When SiC (P63mc) is measured, the volume is 10.34 Å³/atom (diffraction). 2H-silicon carbide (space group P6$_3$mc, no. 186) was studied in WC, where its V/N equals 10.5 Å^3/atom.

Within GGA-PBEsol, Cu$_4$In$_3$Sn (space group Pmm2, no. 25) (-2% uniaxial strain along [100]) is found to have a V/N of 17.5 Å^3/atom.

As measured, ZrSiO4 (I41/amd) at ambient pressure has a volume of 10.99 Å³/atom (diffraction). ZrSiO4 (space group P2/c) (at 6 GPa) was studied in GGA-PBE, where its V/N equals 11.1 Å^3/atom.

Within MACE-MPA-0 (machine-learned potential), ordered Mg$_{0.75}$Zn$_{0.25}$O (space group Cmmm, no. 65) (+1% uniaxial strain along [100]) is found to have a V/N of 9.8 Å^3/atom.

Within EAM (force field), CuCoNi (space group I4mm, no. 107) is found to have a V/N of 11.3 Å^3/atom.

CsCaI$_2$Br (space group Pmmm, no. 47) (+2% biaxial strain in the (001) plane) was studied in PET-OMat-S (machine-learned potential), where its V/N equals 45.4 Å^3/atom.

Within GGA-PBEsol, tetragonal rubidium cesium scandium fluoride (Rb2CsScF6) (space group I4/m, #87) (-1.2% (110) biaxial strain) is found to have a V/N of 20.0 Å^3/atom.

Within GGA-PBEsol, ordered TiGa$_{0.5}$Al$_{0.5}$ (space group P4/mmm, no. 123) is found to have a V/N of 15.4 Å^3/atom.

Within r2SCAN+D3(BJ)-ATM, In3GaSe4 (space group Cm) is found to have a V/N of 28.5 Å^3/atom.

Within GGA-PBEsol, La$_3$Sc$_2$As$_5$ (space group C2/m, no. 12) (at 6 GPa) is found to have a V/N of 23.3 Å^3/atom.

Within GGA-PBEsol, SnMoO$_5$ (space group Amm2, no. 38) (at 10 GPa) is found to have a V/N of 13.2 Å^3/atom.

ordered CuIn$_{0.5}$Ga$_{0.5}$O$_2$ (space group P$\bar{3}$m1, no. 164) (+2.4% uniaxial strain along [1-100]) was studied in GGA-PBEsol, where its V/N equals 12.4 Å^3/atom.